With DFT-HSE06, we obtain for orthorhombic AgC<sub>6</sub>F<sub>5</sub> (space group Cmcm) a calculated band gap of 4.0 eV.
Calculations on In5P3Te3 (space group Cm) with DFT-HSE06 yield a calculated band gap of 1.0 eV.
Calculations on tetragonal intermetallic TaNi<sub>2</sub>Al<sub>5</sub> (space group I4/mmm) with DFT-r2SCAN yield a calculated band gap of 0.0 eV.
With DFT-HSE06, we obtain for monoclinic BaW<sub>2</sub>TeO<sub>9</sub> (space group P2<sub>1</sub>) a calculated band gap of 4.6 eV.
With DFT-HSE06, we obtain for tetragonal barium tin oxide (Ba<sub>3</sub>SnO<sub>5</sub>) (space group P4/ncc) a calculated band gap of 3.3 eV.
Calculations on monoclinic Y<sub>2</sub>SiO<sub>5</sub> (space group C2/c) with DFT-HSE06 yield a calculated band gap of 6.2 eV.
Calculations on Cd2GeTe4 (space group I-4) with DFT-HSE06 yield a calculated band gap of 1.3 eV.
With DFT-HSE06, we obtain for monoclinic Ag<sub>2</sub>CdSnSeS<sub>3</sub> (space group Pc) a calculated band gap of 1.4 eV.
With DD-r2SCANH with spin-orbit coupling, we obtain for SrHfO3 (space group Pnma) a calculated band gap of 6.8 eV. In experiments on SrHfO3 (Pnma), the band gap is 6.1 eV (film, spectroscopic ellipsometry).
Calculations on Zr4Mo7TeO32 (space group P1) with r2SCANh yield a calculated band gap of 4.1 eV.
With DFT-r2SCAN, we obtain for TiCl (space group Fm-3m) (no spin) a calculated band gap of 0.0 eV.
With r2SCAN+rVV10, we obtain for antifluorite Rb<sub>2</sub>Se (space group Fm-3m) a calculated band gap of 2.1 eV.
With DFT-HSE06, we obtain for monoclinic Sb<sub>2</sub>F<sub>7</sub> (space group P2<sub>1</sub>/m) a calculated band gap of 5.3 eV.
With DFT-r2SCAN, we obtain for FeCo6 (space group R-3) a calculated band gap of 0.0 eV.
With DFT-r2SCAN, we obtain for tetragonal ordered Sc<sub>3.5</sub>In<sub>1.5</sub>N (space group I4/mmm) a calculated band gap of 0.0 eV.
Calculations on fergusonite PrNbO<sub>4</sub> with DFT-HSE06 (remark: 4f levels left out) yield a calculated band gap of 5.3 eV.
Calculations on Ba2La2Se5 (space group Cmce) with DFT-HSE06 yield a calculated band gap of 2.2 eV.
With PBE0, we obtain for trigonal barium calcium tin oxide (Ba<sub>17</sub>Ca<sub>9</sub>SnO<sub>27</sub>) (space group P3m1) a calculated band gap of 3.5 eV.
Calculations on orthorhombic intermetallic V<sub>9</sub>Mo (space group Cmmm) with DFT-r2SCAN yield a calculated band gap of 0.0 eV.
Calculations on monoclinic Cu<sub>2</sub>ZnGeTe<sub>3</sub>S (space group Cm) with HSE06 with spin-orbit coupling yield a calculated band gap of 0.4 eV.
Calculations on monoclinic Se<sub>4</sub>N<sub>4</sub> (space group C2/c) with DFT-HSE06 yield a calculated band gap of 2.7 eV.
With DD-r2SCANH with spin-orbit coupling, we obtain for monoclinic Cd<sub>3</sub>O<sub>2</sub>S (space group Cc) a calculated band gap of 1.4 eV.
With DFT-HSE06, we obtain for orthorhombic CdGaON (space group Pca2<sub>1</sub>) a calculated band gap of 1.6 eV.
With DFT-HSE06, we obtain for tetragonal cesium sodium telluride (CsNaTe) (space group P4/nmm) a calculated band gap of 2.9 eV.
With DFT-r2SCAN, we obtain for α-SnO (spin polarization neglected) a calculated band gap of 0.4 eV. Experimentally, SnO (P4/nmm) has a band gap of 0.7 eV (indirect, optical absorption).
With DFT-HSE06, we obtain for tetragonal Ra<sub>3</sub>GeO<sub>5</sub> (space group I4/mcm) a calculated band gap of 3.8 eV.
With DFT-HSE06, we obtain for CaAl2O4 (space group P21/c) a calculated band gap of 6.3 eV.
With DFT-HSE06, we obtain for tetragonal ordered SrZr<sub>0.125</sub>Ti<sub>0.875</sub>O<sub>3</sub> (space group I4mm) a calculated band gap of 3.4 eV.
With DFT-r2SCAN, we obtain for monoclinic strontium platinum niobium oxide (Sr<sub>23</sub>PtNb<sub>4</sub>O<sub>32</sub>) (space group Cm) a calculated band gap of 2.1 eV.
Calculations on monoclinic SnGe<sub>2</sub>O<sub>6</sub> (space group C2/c) with evGW0 yield a calculated band gap of 5.5 eV.
With DFT-r2SCAN, we obtain for tetragonal lanthanum tin oxide (La<sub>10</sub>Sn<sub>4</sub>O<sub>3</sub>) (space group I4/mmm) a calculated band gap of 0.0 eV.
With DFT-HSE06, we obtain for orthorhombic calcium hafnium oxide (Ca<sub>2</sub>HfO<sub>4</sub>) (space group Pbca) a calculated band gap of 6.1 eV.